Simulation summary

We ran r2SCAN+rVV10 on the Ga<sub>3</sub>OCl<sub>5</sub>(011) surface (P2<sub>1</sub>/c) and found that its specific surface energy is 0.12 J/m2.
We ran r2SCAN+rVV10 on ZnAlBiTe (P3m1) and found that its volume per atom is 30.0 Å³ per atom.
When Mg<sub>8</sub>Cu<sub>2</sub>AgIn<sub>3</sub> (P4/mmm) is calculated with r2SCAN, the G is 24 GPa and the elastic modulus (E) is 64 GPa.
When GaAl<sub>3</sub>O<sub>6</sub> (R3) is calculated with r2SCAN, the total magnetic moment per atom is 0.00 Bohr magnetons per atom.
When YBiO3 (Pnma) is calculated with Meep, on r2SCAN with the gap of HSE06, the ER of the wire-grid polarizer (WGP) at 193 nm is 36.2 dB and the wire-grid transmittance T at λ = 193 nm is 21 %.
When CsKIn<sub>2</sub>Sb<sub>8</sub> (C2) is calculated with r2SCAN+rVV10, the largest principal value of the r2SCAN BTE lattice thermal conductivity tensor at 300 K is 1.23 W/m-K.
When V<sub>2</sub>CCl<sub>2</sub> (P-3m1) is calculated with r2SCAN, the total magnetic moment per atom is 0.00 Bohr magnetons per atom.
We ran HSE06 on Cs<sub>4</sub>Fe<sub>3</sub>AuAl<sub>3</sub>H<sub>18</sub> (P2/m) and found that its computed E<sub>g</sub> is 2.74 eV.
When ReVS₄ (Pmma) (temperature: 300) is calculated with Boltzmann equation in r2SCAN+rVV10, the average κ<sub>lat</sub> (r2SCAN+vdW, 300 K) is 46.3 W/m-K, the lattice thermal conductivity along the least conductive direction at 300 K (BTE, r2SCAN) is 3.07 W/m-K, the lattice thermal conductivity anisotropy ratio κ<sub>max</sub>/κ<sub>min</sub> at 300 K (BTE, r2SCAN) is 26.33, the mean fractional phonon linewidth at T = 300 K from r²SCAN Boltzmann transport calculations is 0.25 % and the ratio of coherence conductivity κ<sub>c</sub> to total lattice thermal conductivity κ<sub>L</sub> at 300 K (BTE with the r2SCAN functional) is 0.20 %.
We ran r2SCAN on YNiAlSi (Cmcm) (spin-orbit: if heavy) and found that its r2SCAN resistivity of a square wire of width 8 nm at 300 K, including any spin-orbit correction is 22.9 micro-ohm cm.
We ran r2SCAN+rVV10 on SnSb<sub>2</sub>Te<sub>4</sub> (R3m) (remark: without scattering by electrons; metallic, and in good metals electrons carry most of the heat; the lattice part leaves out scattering by electrons, so may be too high) and found that its lattice thermal conductivity κ<sub>a</sub> at 300 K from r2SCAN BTE calculations is 1.59 W/m-K, its BTE-calculated b-direction phonon thermal conductivity κ<sub>ph</sub> at 300 K in r2SCAN is 1.59 W/m-K, its lattice thermal conductivity along [001] at 300 K obtained by solving the BTE with r2SCAN force constants is 0.47 W/m-K, its directionally averaged lattice thermal conductivity κ<sub>l</sub> at 300 K for a monoisotopic composition (Peierls–Boltzmann equation, r2SCAN) is 1.22 W/m-K and its largest principal value of the r2SCAN BTE lattice thermal conductivity tensor at 300 K is 1.59 W/m-K. In experiments on SnSb2Te4 (R-3m), the thermal conductivity is 0.56 W/(m K) (320 K, less the electrons' part).
We ran r2SCAN on ScNb3N3 (Pm-3m) and found that its total magnetic moment per atom is 0.00 Bohr magnetons per atom.
When Cu2CdSiTeSe3 (Cm) is calculated with r2SCAN, the volume per atom is 23.7 Å³ per atom.
When BeCN<sub>2</sub> (Cmc2<sub>1</sub>) (temperature: 300) is calculated with PET-MAD, anharmonic (SCPH), on a structure that the potential relaxed and DFT didn't, the lowest static phonon frequency in the supercell at 300 K (SCPH, machine-learned potential) is 47 cm⁻¹, the static ω of the softest cell-doubling phonon (T = 300 K, SCPH, ML potential) is 76 cm⁻¹, the static SCPH frequency of the lowest zone-center optical mode (when polar) at 300 K using an MLIP is 268 cm⁻¹, the anharmonicity score σ^A with quantum zero-point fluctuations at 300 K from SCPH using an MLIP is 0.20, the vibrational free energy F<sub>vib</sub> at T = 300 K (SCPH, ML potential) is 137.6 meV per atom and the dynamical stabilization temperature (SCPH, machine-learned potential) is 0.0 K.
We ran r2SCAN+U, from the elastic constants on LiWOF<sub>4</sub> (P4/n) and found that its longitudinal sound velocity v<sub>l</sub> (polycrystalline average) is 3.19 km s⁻¹, its v<sub>t</sub> (polycrystal) is 1.89 km s⁻¹ and its elastic Debye temperature is 255 K.
We ran r2SCAN on magnesium orthostannate (Mg<sub>2</sub>SnO<sub>4</sub>) (Pbam) and found that its K<sub>0</sub> is 149 GPa.
When BiZr<sub>3</sub>Te<sub>2</sub> (P-62m) is calculated with r2SCAN, the total magnetic moment per atom is 0.00 Bohr magnetons per atom.
When Ra<sub>2</sub>Ba<sub>4</sub>Er<sub>3</sub>Pa<sub>3</sub>O<sub>18</sub> (C2/m) is calculated with r2SCAN (remark: 4f levels left out), the computed direct band gap is 3.84 eV and the computed band gap including spin-orbit coupling is 3.49 eV.
We ran HSE06 on Sm2O2Te (I4/mmm) (remark: without spin-orbit coupling) and found that its HSE06 hole complexity factor is 13.5, its smallest eigenvalue of the HSE06 hole effective mass tensor is 0.32 mₑ, its HSE06 hole effective mass along the heaviest direction is 3.63 mₑ, its smallest HSE06 direct gap between the top two valence bands near the band edge is 1.29 eV, its assured p-type complexity factor at the HSE06 level is 13.5 and its assured hole DOS mass m<sub>dh</sub> calculated with the HSE06 hybrid functional is 2.60 mₑ.
We ran a learned potential, on a structure that the potential relaxed and DFT didn't on Zr<sub>6</sub>Nb<sub>2</sub>C<sub>6</sub>NH (Fm-3m) and found that its MLIP-relaxed volume (no DFT relaxation) is 12.10 Å³ per atom, its energy of formation ΔE<sub>f</sub> from a machine-learned interatomic potential at the geometry optimized with that potential rather than DFT is -0.990 eV/atom and its machine-learned force field energy above the hull of competing phases (MLFF-optimised geometry, not optimised by DFT) is 88 meV per atom.
We ran r2SCAN+U+rVV10 on MgNiO<sub>2</sub> (R-3m) and found that its G is 124 GPa and its elastic modulus (E) is 306 GPa.
When LiCu<sub>3</sub>Ge<sub>2</sub>O<sub>6</sub> (R-3c) is calculated with r2SCAN, the formation energy per atom is -1.43 eV/atom.
When ZnP<sub>2</sub>N<sub>4</sub> (R-3) is calculated with r2SCAN, the formation energy per atom is -0.57 eV/atom.
We ran r2SCAN on ZnGaAlS4 (I-4) and found that its calculated density is 3.29 g/cm^3, its E<sub>compound</sub> − E<sub>competing</sub> phases is 3 meV per atom and its atomisation energy per atom is 3.86 eV/atom.